Calculated properties

- Ti2Co5Al3 (R-3m): r2SCAN largest atomic moment 1.03 μB, magnetisation 0.00 T, size of the spin polarisation at Fermi level 0.00 %, lead of parallel spins over the best other order -25 meV per magnetic atom
- Li6GeTe (I41/amd): HSE06 computed band gap 0.85 eV
- CdCu2GeTe2S2 (C2), (001) surface: r2SCAN surface energy 0.40 J/m²
- Na2Ca(O2)2 (I-42d): QSGW with the vertex band gap by QSGW with the vertex 7.04 eV, least direct gap by QSGW with the vertex 7.11 eV
- Zr2ScN2Te (P6_3/mmc): r2SCAN volume 15.3 Å³ per atom
- Y3Sc2Al3O12 (Ia-3d): HSE06 computed band gap 6.11 eV [experimental value: band gap 6.0 eV (garnet, 298 K)]
- AgLiF4 (Cmc2_1): DD-r2SCANH with spin-orbit coupling excess of the least direct gap over the band gap by DD-r2SCANH 0.18 eV
- Ti16Sr15TeO48 (Fmm2): HSE06 volume 11.9 Å³ per atom
- MgK2P2S6 (P2_1/c): DD-r2SCANH excess of the least direct gap over the band gap by DD-r2SCANH 0.04 eV
- vanadium(III) oxide (P2/c): r2SCAN computed band gap 0.38 eV [experimental value: V2O3 (C2/c): band gap 0.6 eV (at an unstated temperature)]
- gadolinium arsenate (P2_1/c): HSE06 computed band gap 6.07 eV
- BiNi5TaSe (Cmmm): r2SCAN+rVV10 formation energy -0.23 eV per atom
- Co3GdBaB3F (P4/nmm): r2SCAN density 7.11 g/cm³, energy above competing phases 46 meV/atom, cohesive energy 5.40 eV/atom, states at Fermi level 0.32 per eV per atom
- AlGa8Be6Si6B3N24 (P1): HSE06 computed band gap 5.77 eV
- Cs5As3O10 (P4_12_12): r2SCAN+rVV10 density 4.73 g/cm³, cohesive energy 4.15 eV/atom
- Ba3Ag2O5 (Pbca): r2SCAN bulk modulus 77 GPa
- TiY2N2Se2 (I4_1/acd): r2SCAN formation energy -1.96 eV per atom
- Pt4W (I4/m): r2SCAN shear modulus 114 GPa, Young's modulus 303 GPa
- Pd5Sb (C2/m): r2SCAN density 11.38 g/cm³, energy above competing phases -11 meV/atom, cohesive energy 4.16 eV/atom, states at Fermi level 0.47 per eV per atom
- CuCoLaCaGe2N2 (Pmm2), (111) surface: r2SCAN (remark: on the second side of (111), with the saddle 0.14 eV below the gas) barrier to splitting gaseous NH3 in r2SCAN 0.00 eV
- Al8Ni7Sr (R3m), (0001) surface, without spin polarization: r2SCAN surface energy 0.85 J/m²
- Ir5Nb3 (Fmm2): r2SCAN volume 15.4 Å³ per atom
- RuNi4Pr (Cmmm): r2SCAN bulk modulus 148 GPa
- TiWSiO4(PO4)2 (P-1): r2SCAN+U+rVV10 bulk modulus 56 GPa
- ordered Sc2Se2.5S0.5 (C2/m): r2SCAN density 4.23 g/cm³, energy above competing phases 91 meV/atom, cohesive energy 5.09 eV/atom
- YPtGe (Pnma): r2SCAN net magnetic moment 0.00 μB per atom
- Si7C6 (P222_1): r2SCAN net magnetic moment 0.00 μB per atom
- TaHf7Tl3Sb4S24 (P312): r2SCAN computed band gap 1.37 eV
- ZnMg2Cs3As3 (Pmmn): HSE06+D3 volume 27.7 Å³ per atom
- CoMo2As3 (P6_3/mmc): r2SCAN (remark: the magnetic order is undecided) net magnetic moment 0.00 μB per atom
- GaBeAgO3 (R3m): r2SCAN density 6.36 g/cm³, energy above competing phases 47 meV/atom, cohesive energy 4.87 eV/atom
- Th6BeCa6F30 (R-3): DD-r2SCANH with spin-orbit coupling excess of the least direct gap over the band gap by DD-r2SCANH 0.04 eV